Calculated properties

PBEsol predicts that Hf2Au2InGa (P-4m2) has an atomic volume of 20.8 A^3/atom. HSE06+D3(BJ) predicts that monoclinic AgAuCl4 (C2/c) (+1% isotropic strain within the (001) plane) has an atomic volume of 24.2 A^3/atom. As measured, unstrained AgAuCl4 (C2/c) has a volume of 24.88 Å³/atom (diffraction). PBEsol predicts that rhombohedral CsIF6 (R-3m) has an atomic volume of 20.2 A^3/atom. PET-OMat-S (machine-learned potential) gives trigonal B3P2Sb (P3m1) an atomic volume of 13.9 A^3/atom. HSE06 predicts that tetragonal Cd2SiO4 (I-42d) has an atomic volume of 13.8 A^3/atom. MEAM (force field) predicts that cubic Co7Al (Fm-3m) (-1.5% [001] uniaxial strain) has an atomic volume of 11.9 A^3/atom. PBEsol predicts that tetragonal BaYSb (P4/nmm) has an atomic volume of 34.5 A^3/atom. r2SCAN+SOC predicts that tetragonal ordered Zr0.25Hf0.75N (I4/mmm) has an atomic volume of 11.7 A^3/atom. mBEEF predicts that orthorhombic Ca2NiP (Amm2) has an atomic volume of 22.2 A^3/atom. optB88-vdW predicts that Ni5Al4Si (P4/mmm) has an atomic volume of 11.9 A^3/atom. SOGGA gives rhombohedral ordered AlP0.25As0.5Sb0.25 (R3m) (+2% [0001] uniaxial strain) an atomic volume of 23.8 A^3/atom. LDA gives rhombohedral Na2AgTlCl6 (R3) an atomic volume of 23.3 A^3/atom. SOGGA gives orthorhombic MoRuRhPt (Pmmm) an atomic volume of 14.0 A^3/atom. r2SCAN predicts that LaYMo2N6 (Amm2) (-0.75% biaxial strain in the (010) plane) has an atomic volume of 14.3 A^3/atom. r2SCAN predicts that SnSi5As8 (Pm) has an atomic volume of 24.0 A^3/atom. MS-B86bl predicts that monoclinic Pb2SnF8 (C2/m) has an atomic volume of 17.8 A^3/atom.